Simulation summary

At the PBEsol level, MgAg2La (Fm-3m) shows an a-axis length of 7.136 Å, a volumetric mass density of 6.928 g cm⁻³, a mean nearest-neighbour (NN) spacing of 3.090 Å and a min. internuclear distance of 3.090 Å.

According to rev-vdW-DF2, rhombohedral germanium(II) selenide has an a-axis length of 3.962 Å and a lattice parameter c of 10.19 Å. Measurements on GeSe (R3m) find c = 10.01 Å (powder XRD).

At the PBE level, LaSbOSe2 (#129) shows an a-axis length of 4.102 Å, a lattice parameter c of 14.69 Å, a volumetric mass density of 5.841 g cm⁻³, a mean nearest-neighbour (NN) spacing of 2.572 Å and a min. internuclear distance of 2.395 Å. Experiment gives LaSbOSe2 (P4/nmm) a = 4.143, c = 14.345 Å (powder, X-ray diffraction).

At the PBEsol level, monoclinic hafnium(IV) oxide shows an a-axis length of 5.078 Å, a lattice parameter b of 5.157 Å, a lattice parameter c of 5.246 Å and a ∠(a, c) of the conventional cell of 99.65 deg. In experiments on HfO2 (P21/c), a = 5.117, b = 5.175, c = 5.291 Å (on the paper's own axes).

According to PBEsol, an ultrathin sheet of Sc2SeS2 has an a-axis length of 3.717 Å, a lattice parameter b of 6.435 Å, a mean nearest-neighbour (NN) spacing of 2.555 Å, a thickness excluding van der Waals radii of 5.947 Å and an average distance d_avg from S to the 3 nearest atoms of 2.584 Å.

According to PBE, phosphorus on the selenium site (P(Se)) (next to 1 Cd and 3 Zn) in Zn5CdS4Se2 (#156) (sublattice concentration 1/6) has an a-axis length of 3.944 Å, a lattice parameter c of 19.62 Å, an avg. dopant–NN distance (4 neighbors) of 2.374 Å and a volume change per atom of -0.984 %.

At the PBE+D3(BJ) level, HfTeS2 (#11) (remark: doubtful: differences from other cells or methods may come from unequal k-meshes, smearings or other settings) shows an a-axis length of 5.053 Å and a lattice parameter b of 3.707 Å.

At the PBE level, PtSeTe (#156) shows an a-axis length of 3.951 Å and a lattice parameter c of 5.229 Å.

At the PBE+D3(BJ) level, arsenic on the selenium site (As(Se)) in W4S7Se (#156) (sublattice concentration 1/4) shows an a-axis length of 3.170 Å, a lattice parameter c of 24.36 Å, an avg. dopant–NN distance (3 neighbors) of 2.554 Å and a volume change per atom of -0.303 %.

At the PBEsol level, Zn3MgO4 (#8) shows an a-axis length of 11.79 Å, a lattice parameter b of 3.250 Å, a lattice parameter c of 5.601 Å, a volumetric mass density of 5.003 g cm⁻³, a mean nearest-neighbour (NN) spacing of 1.967 Å and a ∠(a, c) of the conventional cell of 118.4 deg.

According to PBEsol, ZnRu2Si (#123) has an a-axis length of 2.914 Å, a lattice parameter c of 6.016 Å, a volumetric mass density of 9.609 g cm⁻³, a mean nearest-neighbour (NN) spacing of 2.519 Å and a min. internuclear distance of 2.485 Å.

According to PBE, scheelite-type zirconium(IV) silicate has an a-axis length of 4.773 Å and a lattice parameter c of 10.60 Å. Measurements on ZrSiO4 (I41/a) find a = 4.734, c = 10.481 Å (scheelite, quenched from high pressure, X-ray diffraction).

According to PBE, copper on the gold site (Cu(Au)) in A15 AuNb3 (sublattice concentration 1/8) has an a-axis length of 5.218 Å, an avg. dopant–NN distance (12 neighbors) of 2.857 Å and a volume change per atom of -0.762 %.

According to PBE, HfFe2BaO6 (#146) has an a-axis length of 5.495 Å and a lattice parameter c of 14.56 Å.

At the rev-vdW-DF2 level, Cu substituting for Fe in FeI2 (P-3m1) (1 in 8) shows an a-axis length of 3.968 Å, a lattice parameter c of 6.594 Å, an avg. dopant–NN distance (6 neighbors) of 2.802 Å and a volume change per atom of -0.131 %.

At the r2SCAN level, zirconium on the hafnium site (Zr(Hf)) (next to 2 C and 4 N) in Hf4CN3 (#65) (6.25% Zr-doped) shows an a-axis length of 6.434 Å, a lattice parameter b of 9.094 Å, a lattice parameter c of 3.217 Å, an avg. dopant–NN distance (6 neighbors) of 2.304 Å and a volume change per atom of 0.343 %.